UNiC2 (P4/nmm): theory against experiment

Lattice constant a
- calculated, DFT-PBEsol: 3.452 Å
- experiment: 3.512 Å (polycrystal, powder X-ray diffraction)

Lattice constant c
- calculated, DFT-PBEsol: 7.253 Å
- experiment: 7.339 Å (polycrystal, powder X-ray diffraction)